DFT results

r2SCAN+rVV10 predicts that the (100) facet of Mg3MnO4 (I4/mmm, #139) (thickness t = 6.4 Å) (remark: not the ground state; doubtful: it includes the strain energy of another functional's geometry) has an E_surf of 1.13 J/m2.

DFT-LDA gives Sc4SnGeSe2 (P2/m, #10) a density of states N(E) averaged over approximately EF ± 0.4 eV of 0.361 states/eV per atom.

HSE gives the (010) facet of Ba2PtAuAl4 (Amm2, #38) (thickness t = 10.7 Å) a calculated E_gap of 0.00 eV.

r2SCAN+rVV10 predicts that the (110) surface of LiMgN (F-43m) (5.3 Å film) (remark: doubtful: it includes the strain energy of another functional's geometry) has an E_surf of 1.69 J/m2.

TM predicts that the (11-20) surface of BaAu6Ge (R-3m) (10.2 Å film) has a WF of 4.49 eV.

MACE-MPA-0 (machine-learned potential) predicts that Al3InO6 (Cm) has a Hill-averaged shear modulus GH of 75.02 GPa, a Young's modulus (Voigt–Reuss–Hill average) of 194.9 GPa, a frequency of the highest optical mode at Γ in the computed cell of 778.0 1/cm, an enthalpy of mixing ΔH_mix from the C2/m end members In2O3 and Al2O3 of 43.07 meV/atom, a ν (Hill average) of 0.299 and a vL (polycrystal) of 7.663 km/s.

r²SCAN predicts that substitutional Lu on the Nb site (Lu_Nb) in Nb3Ir (Pm-3n, #223) (x_Lu = 2.08%) has a density of states N(E) averaged over approximately EF ± 0.4 eV of 0.633 states/eV per atom.

MACE-MPA-0 (machine-learned potential) gives substitutional Y on the Sc site (Y_Sc) in MgScNO (P4/mmm, #123) (substituted fraction x = 1/8) a ΔE_sub of 1.02 eV.

DSH predicts that substitutional Zr on the Mo site (Zr_Mo) in wolframite-type MgMoO4 (P2/c, #13) (x_Zr = 25%) has a calculated largest Eg near the Fermi energy of 3.797 eV, a calculated E_gap (HOMO-LUMO) of 3.797 eV, a total spin moment per cell of 2 μB and a maximum spin magnetic moment on a single atom of 0.859 μB. In the lab, undoped MgMoO4 (C2/m) shows a band gap of 4.97 eV (single crystal, optical absorption edge).

GGA-PBEsol predicts that a neutral In-on-Sb antisite defect (In_Sb) (site 3 of 3) in In3AlAsSb3 (P3m1, #156) (32 atoms/cell) has a density of states N(E) averaged over approximately EF ± 0.4 eV of 0.170 states/eV per atom.

GGA-PBEsol gives substitutional S on the Se site (S_Se) (6-fold site) in a sheet of Bi2Se2Te (substituted fraction x = 1/14) (remark: doubtful) an ionization energy of 5.46 eV.

r2SCAN+D3(BJ) predicts that substitutional Ge on the C site (Ge_C) in LiScC2O6 (R-3, #148) (substituted fraction x = 1/8) has a ΔE_sub of 0.98 eV.

GGA-PBEsol gives Mo substituting for Si in Ba3SiO5 (I4/mcm) (1 in 4) a total spin moment per cell of 2 μB.

HISS predicts that the (110) facet of CoNi2Te2 (Ibam, #72) (thickness t = 10.3 Å) has a WF of 4.69 eV.

r²SCAN gives the (110) facet of Ti4Nb3 (I4/mmm, #139) (thickness t = 4.6 Å) an average nearest-neighbor distance of 2.616 Å, a distance between the top and bottom atomic planes of the slab of 2.220 Å and a minimum interatomic distance of 2.612 Å.

HSE predicts that a neutral Ar interstitial defect (Ar_i) in Ba4LaSn3O12 (Im-3m, #229) (pure-element reservoirs, 40-atom supercell) (remark: doubtful: it includes the strain energy of another functional's geometry) has a formation energy of 4.97 eV.

GGA-PBEsol predicts that a neutral vacant Cd site (Va_Cd) (site 2 of 3) in Cd3Hg2ZnS6 (P3m1, #156) (pure-element reservoirs, 48-atom supercell) (remark: doubtful) has a formation energy of 3.51 eV.

r²SCAN gives a (11-20)-cut slab of ScInS2 (~7 Å thick, indexed on the ordered crystal's axes, outermost S replaced by Se) an ionization energy of 4.90 eV.

PET-MAD-S 1.6 (machine-learned potential) gives Sc2GaBN4 (P1, #1) a volume of 11.9 Å³/atom.

MS0 predicts that the (100) facet of TaIr5 (Cmmm, #65) (thickness t = 5.8 Å) has a density of states N(E) averaged over approximately EF ± 0.2 eV of 1.179 states/eV per atom.

r²SCAN predicts that Ta4W5 (P-3m1, #164) has an E_f of -0.11 eV/atom.

HSE predicts that substitutional Pt on the Ag site (Pt_Ag) in Ca2IrAgC (P4/mmm, #123) (substituted fraction x = 1/6) has a density of states N(E) averaged over approximately EF ± 0.4 eV of 0.267 states/eV per atom.

DFT-LDA gives a neutral vacant Te site (Va_Te) (site 3 of 3) in Pb6SnSe4Te3 (Cm, #8) (pure-element reservoirs, 42-atom supercell) (remark: doubtful: it includes the strain energy of another functional's geometry) a formation energy of 2.26 eV.

HSE predicts that a neutral Li interstitial defect (Li_i) in MoO3 (Pnna, #52) (32 atoms/cell) has a calculated largest Eg near the Fermi energy of 2.983 eV and a calculated E_gap (HOMO-LUMO) of 0.000 eV. As measured, undoped MoO3 (orthorhombic alpha-MoO3, Pnma) has a band gap of 3.2 eV.